Computed values

According to HSE06 hybrid DFT, MgSc2Fe (P4/mmm) (-1% biaxial strain in the (001) plane) has a D(E) averaged from about 0.2 eV below to about 0.2 eV above EF of 0.160 states/eV per atom, an E_strained − E_unstrained of 2.060 meV per atom and an average in-plane normal stress (+ tensile, − compressive) of -1.627 GPa.
According to HSE06 hybrid DFT, TaNbWMo (F-43m) (uniaxial strain ε = +2.25% along [001]) has a D(E) averaged from about 0.2 eV below to about 0.2 eV above EF of 0.582 states/eV per atom, an average Fermi velocity of 7.999 10⁵ m/s, an E_strained − E_unstrained of 5.453 meV per atom and an applied uniaxial stress (σ > 0 for tension) of 5.063 GPa.
At the r2SCAN meta-GGA level, Ti5WRu4 (P4/mmm) shows a D(E) averaged from about 0.2 eV below to about 0.2 eV above EF of 0.432 states/eV per atom, a Voigt–Reuss–Hill shear modulus of 106.7 GPa, an E_Hill of 275.9 GPa, an elastic tensor component C11 of 402.0 GPa, an elastic tensor component C12 of 141.3 GPa and an elastic tensor component C13 of 128.2 GPa.
At the HSE06 hybrid DFT level, rock-salt ScSe (Fm-3m) (-4.5% biaxial strain in the (111) plane) shows a D(E) averaged from about 0.2 eV below to about 0.2 eV above EF of 0.391 states/eV per atom, an average Fermi velocity of 8.830 10⁵ m/s, an E_strained − E_unstrained of 28.54 meV per atom and an average in-plane normal stress (+ tensile, − compressive) of -5.007 GPa.
At the r2SCAN meta-GGA level, Zr4NbN4 (I4/m) (lattice parameters set to Ti4NbN4 values) shows a D(E) averaged from about 0.2 eV below to about 0.2 eV above EF of 0.308 states/eV per atom, a Voigt–Reuss–Hill shear modulus of 214.4 GPa, an E_Hill of 563.5 GPa, an elastic tensor component C11 of 867.5 GPa, an elastic tensor component C12 of 358.6 GPa and an elastic tensor component C13 of 242.1 GPa.
At the r2SCAN meta-GGA level, W5Co (Cmmm) (-1.5% uniaxial strain along [100]) shows a D(E) averaged from about 0.2 eV below to about 0.2 eV above EF of 0.515 states/eV per atom, a spin polarisation of the electronic states near the Fermi level of 6.68 % and a largest on-site spin moment of 1.765 Bohr magnetons.
At the LAK level, PtCuAl (Imma) (at p = 10 GPa) shows a D(E) averaged from about 0.2 eV below to about 0.2 eV above EF of 0.346 states/eV per atom.
At the r²SCAN+rVV10+SOC level, Nb6FeBi2 (P-62m) (-4.5% (11-20) biaxial strain) shows a D(E) averaged from about 0.2 eV below to about 0.2 eV above EF of 0.747 states/eV per atom.
At the DFT-LDA level, cubic SrMoO3 (Pm-3m) shows a D(E) averaged from about 0.2 eV below to about 0.2 eV above EF of 0.363 states/eV per atom.
According to HSE06 hybrid DFT, Sr2SnSb2 (Immm) has a D(E) averaged from about 0.2 eV below to about 0.2 eV above EF of 0.278 states/eV per atom.
According to r2SCAN meta-GGA, Sc2CoAs (Amm2) (+1.2% (010) biaxial strain) has a D(E) averaged from about 0.2 eV below to about 0.2 eV above EF of 0.574 states/eV per atom, an average Fermi velocity of 1.962 10⁵ m/s, an E_strained − E_unstrained of 2.307 meV per atom and an average in-plane normal stress (+ tensile, − compressive) of 2.106 GPa.
According to rev-vdW-DF2, YbFe2O4 (R-3m) (remark: 4f moments left out) has a D(E) averaged from about 0.2 eV below to about 0.2 eV above EF of 0.689 states/eV per atom, a spin polarisation of the electronic states near the Fermi level of -54.21 % and a largest on-site spin moment of 3.359 Bohr magnetons.
At the rev-vdW-DF2 level, HfMoWN3 (Imm2) (at p = 2.5 GPa) shows a D(E) averaged from about 0.2 eV below to about 0.2 eV above EF of 0.528 states/eV per atom.
According to r²SCAN+rVV10, Ca3CoO (Pm-3m) has a D(E) averaged from about 0.2 eV below to about 0.2 eV above EF of 0.482 states/eV per atom, a spin polarisation of the electronic states near the Fermi level of -0.49 % and a largest on-site spin moment of 1.757 Bohr magnetons.
At the DFT (PBEsol) level, CaCoC (P4/nmm) shows a D(E) averaged from about 0.2 eV below to about 0.2 eV above EF of 0.437 states/eV per atom.
According to DFT (PBEsol), Sc2W (I4/mmm) has a D(E) averaged from about 0.2 eV below to about 0.2 eV above EF of 1.462 states/eV per atom and an average Fermi velocity of 3.115 10⁵ m/s.
At the TM level, Ti2VSSe5 (P3m1) (lattice parameters set to Hf2VSSe5 values) shows a D(E) averaged from about 0.2 eV below to about 0.2 eV above EF of 0.404 states/eV per atom, a spin polarisation of the electronic states near the Fermi level of 57.41 % and a largest on-site spin moment of 1.338 Bohr magnetons.
At the r2SCAN meta-GGA level, Rb2IrBr5 (P4/mmm) (lattice parameters set to Cs2IrBr5 values) (remark: doubtful: the cells may be in different spin or electronic states, so their differences needn't come from the stated change) shows a D(E) averaged from about 0.2 eV below to about 0.2 eV above EF of 0.854 states/eV per atom.
At the DFT (PBEsol) level, Ta3B2 (P4/mbm) (+0.5% uniaxial strain along [100]) shows a D(E) averaged from about 0.2 eV below to about 0.2 eV above EF of 0.266 states/eV per atom, an E_strained − E_unstrained of 0.404 meV per atom and an applied uniaxial stress (σ > 0 for tension) of 2.459 GPa.
At the r2SCAN meta-GGA level, TaMnNi5Rh (Pmmm) (uniaxial strain ∥ [010]: +1.6%, transverse dimensions constant) shows a D(E) averaged from about 0.2 eV below to about 0.2 eV above EF of 0.656 states/eV per atom, a spin polarisation of the electronic states near the Fermi level of -38.80 %, a largest on-site spin moment of 3.851 Bohr magnetons, an E_strained − E_unstrained of 3.301 meV per atom and an applied uniaxial stress (σ > 0 for tension) of 5.359 GPa.
According to DFT-LDA, Zr2I5F (Amm2) has a D(E) averaged from about 0.2 eV below to about 0.2 eV above EF of 0.268 states/eV per atom.
According to LDA (VWN), MnCoGe (P-62m) has a D(E) averaged from about 0.2 eV below to about 0.2 eV above EF of 0.693 states/eV per atom, a spin polarisation of the electronic states near the Fermi level of -21.13 % and a largest on-site spin moment of 3.004 Bohr magnetons. Experiment gives MnCoGe (hexagonal Ni2In-type, P63/mmc) an ordered moment of 2.4 μB (for Mn, NMR).
At the DFT (PBEsol) level, Sr2PtCu (P63/mmc) shows a D(E) averaged from about 0.2 eV below to about 0.2 eV above EF of 0.673 states/eV per atom.
At the DFT (PBEsol) level, LaCu5 (F-43m) (lattice parameters set to LaAg5 values) shows a D(E) averaged from about 0.2 eV below to about 0.2 eV above EF of 0.718 states/eV per atom.
At the DFT-LDA level, SnPb6Si (Amm2) shows a D(E) averaged from about 0.2 eV below to about 0.2 eV above EF of 0.505 states/eV per atom.
At the AM05 level, V2MoCrN4 (P-6m2) shows a D(E) averaged from about 0.2 eV below to about 0.2 eV above EF of 0.500 states/eV per atom.
At the DFT (PBEsol) level, FePt6Ni (P4/mmm) (-1% (001) biaxial strain) shows a D(E) averaged from about 0.2 eV below to about 0.2 eV above EF of 1.126 states/eV per atom, a largest on-site spin moment of 3.115 Bohr magnetons, an E_strained − E_unstrained of 3.183 meV per atom and an average in-plane normal stress (+ tensile, − compressive) of -3.626 GPa.
According to DFT-LDA, VAu (P4/mmm) (remark: not the ground state; doubtful) has a D(E) averaged from about 0.2 eV below to about 0.2 eV above EF of 1.181 states/eV per atom and an average Fermi velocity of 3.614 10⁵ m/s.
At the optB86b-vdW level, TiAl2 (Cmmm) (+1.5% biaxial strain in the (100) plane) shows a D(E) averaged from about 0.2 eV below to about 0.2 eV above EF of 0.439 states/eV per atom.
According to DFT (PBEsol), MgCd3O4 (Pmmm) ((001) plane strained biaxially by +3%, remaining dimensions unchanged) has a D(E) averaged from about 0.2 eV below to about 0.2 eV above EF of 0.107 states/eV per atom and an average in-plane normal stress (+ tensile, − compressive) of 8.480 GPa.
At the r2SCAN meta-GGA level, Ag2In2SnSb (R3m) shows a D(E) averaged from about 0.2 eV below to about 0.2 eV above EF of 0.374 states/eV per atom, a Voigt–Reuss–Hill shear modulus of 11.39 GPa, an E_Hill of 32.11 GPa, an elastic tensor component C11 of 76.85 GPa, an elastic tensor component C12 of 50.36 GPa and an elastic tensor component C13 of 52.81 GPa.
At the N12 level, V3Al (P4/mmm) shows a D(E) averaged from about 0.2 eV below to about 0.2 eV above EF of 0.851 states/eV per atom, an average Fermi velocity of 2.536 10⁵ m/s, a Voigt–Reuss–Hill shear modulus of 57.29 GPa, an E_Hill of 155.2 GPa, an elastic tensor component C11 of 290.9 GPa and an elastic tensor component C12 of 129.7 GPa.